SnC (#156) | LDA | N(E) within ~0.2 eV of EF: 0.222 states/eV per atom
Co3Cu3Sn2 (R-3m) | PW91 | N(E) within ~0.2 eV of EF: 0.679 states/eV per atom | spin polarization near EF: -46.98 % | highest spin moment of any atom: 1.544 μ_B
MoHf3N2 (#38) | r2SCAN | N(E) within ~0.2 eV of EF: 0.437 states/eV per atom
CoOsSb4 (#10), -1% (001) biaxial strain | LDA (remark: doubtful) | N(E) within ~0.2 eV of EF: 0.163 states/eV per atom
Pd5Ni4Co (#187) | PBEsol (remark: doubtful) | N(E) within ~0.2 eV of EF: 1.708 states/eV per atom | spin polarization near EF: -79.81 % | highest spin moment of any atom: 1.926 μ_B
Al2NiW (#225) | r2SCAN | N(E) within ~0.2 eV of EF: 0.760 states/eV per atom | average vF: 4.271 10⁵ m/s
RuNiAl3 (I4mm), at 7.5 GPa | PBE | N(E) within ~0.2 eV of EF: 0.314 states/eV per atom
ordered In0.2Ga0.8P0.4Sb0.6 (#160), -0.75% (0001) biaxial strain | PBEsol | N(E) within ~0.2 eV of EF: 0.030 states/eV per atom | E_strain: 1.316 meV atom⁻¹ | avg. in-plane stress (+ = tension): -0.999 GPa
Mn2AlB2 MAB phase (Cmmm), -0.8% uniaxial strain along [100] | PBE | N(E) within ~0.2 eV of EF: 0.497 states/eV per atom | spin polarization near EF: 35.35 % | highest spin moment of any atom: 0.410 μ_B | E_strain: 0.645 meV atom⁻¹ | σ_uniaxial (tensile > 0): -2.727 GPa; vs expt.: unstrained Mn2AlB2 (Cmmm): ordered moment 0.71 μB (for Mn, 1.6 K, neutron powder diffraction)
MoNb2HfN4 (#10), +3% (001) biaxial strain | r2SCAN+rVV10 | N(E) within ~0.2 eV of EF: 0.314 states/eV per atom
Ag3In3Sn2 (Pmm2), at 1 GPa | TPSS | N(E) within ~0.2 eV of EF: 0.364 states/eV per atom
ordered Ge0.5Si1.5C3 (#8) | PBEsol+D3 | N(E) within ~0.2 eV of EF: 0.163 states/eV per atom
Zr2SiGe (C2/m) | PBEsol | N(E) within ~0.2 eV of EF: 0.417 states/eV per atom | average vF: 4.066 10⁵ m/s
Pd3Co (#123) | WC | N(E) within ~0.2 eV of EF: 1.560 states/eV per atom | average vF: 1.995 10⁵ m/s | spin polarization near EF: -58.09 % | highest spin moment of any atom: 2.061 μ_B; vs expt.: Pd3Co (phase not stated): ordered moment 2 μB (for Co, neutron diffraction)
AlNbTiC (#164), +1.2% uniaxial strain parallel to [0001] | PBE | N(E) within ~0.2 eV of EF: 0.310 states/eV per atom | E_strain: 1.519 meV atom⁻¹ | σ_uniaxial (tensile > 0): 2.917 GPa
Al4WTi (#38) | PBE | N(E) within ~0.2 eV of EF: 0.444 states/eV per atom